Crystal & Space group & Case & Functional & Remark & Result & experimental value \\
\hline
Ga2TeSe & R3m & sheet, 2 layers & DFT-LDA & - & computed smallest direct gap 0.901 eV & GaTe0.5Se0.5 (alloy, monoclinic, C2/m): band gap 1.8 eV (nanostructure, photoluminescence) \\
Co$_{6}$Pd & C2/m, #12 & - & MACE-MPA-0 (machine-learned potential) & - & bulk modulus 191 GPa & - \\
WMo$_{3}$SeTe$_{7}$ & P3m1, #156 & $\mathrm{V_{Te}}^{0}$ (site 1 of 7), periodic cell with 36 atoms & GGA-PBEsol & - & net spin moment of the cell 0.000 μB; largest spin moment on one atom 0.000 μB & - \\
lithium iron(III) oxide (LiFeO$_{2}$) & I4$_{1}$/amd, #141 & (001) facet, t$_{film}$ = 6.1 Å & GGA-PBEsol & - & mean distance to the nearest neighbour 1.994 Å; distance between the film's outermost nuclei 4.356 Å; shortest distance between two atoms 1.991 Å & - \\
SrCuP & P6$_{3}$/mmc, #194 & $\mathrm{Ni_{Cu}}$, 25% Ni-doped & GGA-PBEsol & - & density of states within about 0.4 eV of the Fermi level 0.286 states/eV per atom & - \\
Co$_{4}$NiSi$_{10}$ & R-3m, #166 & $\mathrm{Sn_{Si}}$ (site 5 of 5), 10% Sn-doped & GGA-PBEsol & - & density of states within about 0.4 eV of the Fermi level 0.304 states/eV per atom & - \\
ordered MoSe$_{1.25}$Te$_{0.75}$ & P3m1, #156 & $\mathrm{Bi_{Te}}$ (site 2 of 3), site fraction 1/9 & DFT-LDA & - & computed gap between filled and empty levels 0.000 eV & - \\
SnCuO2 & P4mm & sheet, 3 layers & DFT-LDA & - & cleavage energy 0.5 J/m2 & - \\
MoReSe4 & Cm & sheet, 2 layers & rev-vdW-DF2 & - & work function 4.3 eV & - \\
ordered Mg$_{0.5}$Cd$_{0.5}$O(110) surface & P4/mmm, #123 & t$_{film}$ = 11.5 Å & PW91 & doubtful: it includes the strain energy of another functional's geometry & surface energy 0.4 J/m2 & - \\
ordered Sn$_{0.6}$Si$_{0.2}$Ge$_{0.2}$ & Pm, #6 & - & r2SCAN meta-GGA & - & density 5.151 g/cm³; mean distance to the nearest neighbour 2.597 Å; lattice constant a 7.547 Å; lattice constant b 4.384 Å; lattice constant c 17.98 Å; β of the conventional cell 97.87 ° & - \\
BiSbS$_{2}$I$_{2}$ & Pmc2$_{1}$, #26 & $\mathrm{Pb_{Bi}}$, site fraction 1/4 & DFT-LDA & doubtful: it includes the strain energy of another functional's geometry & substitution energy 0.5 eV & - \\
black arsenic & - & two-dimensional crystal, 5-layer stack & DFT-LDA & - & density of states within about 0.2 eV of the Fermi level 0.031 states/eV per atom & - \\
Bi$_{2}$Sb$_{4}$Te$_{9}$ & - & $\mathrm{V_{Te}}^{0}$ (site 8 of 9) in a sheet, periodic cell with 30 atoms & HSE06@PBE & - & ionization energy 5.1 eV & - \\
zinc silicate (Zn$_{2}$SiO$_{4}$) & Pbam, #55 & (010) facet, t$_{film}$ = 14.0 Å & PBE+D3(BJ) & - & electron affinity 3.5 eV & - \\
lanthanum copper oxyselenide (LaCuOSe) & P4/nmm, #129 & (100) facet, t$_{film}$ = 4.0 Å & r2SCAN meta-GGA & - & ionization energy 4.0 eV & - \\
aluminum nitride (AlN) & Fm-3m, #225 & (110) facet, t$_{film}$ = 12.9 Å & r2SCAN meta-GGA & - & electron affinity 3.2 eV & AlN (phase not stated): electron affinity 1.9 eV (clean surface, approximate) \\
HfTiGe$_{2}$Si$_{2}$(100) surface & C2, #5 & t$_{film}$ = 8.7 Å & GGA-PBE & - & density of states within about 0.2 eV of the Fermi level 0.484 states/eV per atom & - \\
Ta6In5 & P63/mmc & Pb substituting for In (next to 9 Ta), 1 in 20 & PET-OMAD-S (machine-learned potential) & - & substitution energy 0.9 eV & - \\
SrPdPt$_{4}$ & P-6m2, #187 & - & r²SCAN+rVV10 & doubtful: it includes the strain energy of another functional's geometry & formation energy -0.6 eV/atom & - \\
BiSb$_{3}$Se$_{3}$Te$_{3}$(010) surface & Cm, #8 & t$_{film}$ = 6.3 Å & GGA-PBE & - & mean distance to the nearest neighbour 2.721 Å; distance between the film's outermost nuclei 4.402 Å; shortest distance between two atoms 2.463 Å & - \\
CdNiSe$_{2}$(11-20) surface & R3m, #160 & t$_{film}$ = 8.2 Å & GGA-PBEsol & - & computed band gap 0.0 eV & - \\
PdNi & C2/m, #12 & $\mathrm{Pd_{Ni}}^{0}$ (next to 7 Ni and 5 Pd), periodic cell with 24 atoms & GGA-PBEsol & - & mean outward shift of the defect site's first shell of neighbours 0.045 Å; largest shift of a host atom 0.079 Å & - \\
MgMnTe$_{2}$ & P-4m2, #115 & - & GGA-PBE & - & largest spin moment on one atom 4.162 μB & - \\